Ti2P4S [P-6m2] by DFT-PBE => calculated bandgap energy 0.00 eV
ZrPbO2Se [P4/mmm], at 12 GPa by DFT-r2SCAN => conduction-band effective mass 0.14 m₀
β-cristobalite SiO2 [Fd-3m], at 4.5 GPa by DFT-PBE => V/N 16.8 Å^3/atom; vs experiment: SiO2 (Fd-3m) at ambient pressure: volume = 15.04 Å³/atom (diffraction)
Cu2Fe12Mn3Gd2 [R-3m] by PBE+U => V/N 13.3 Å^3/atom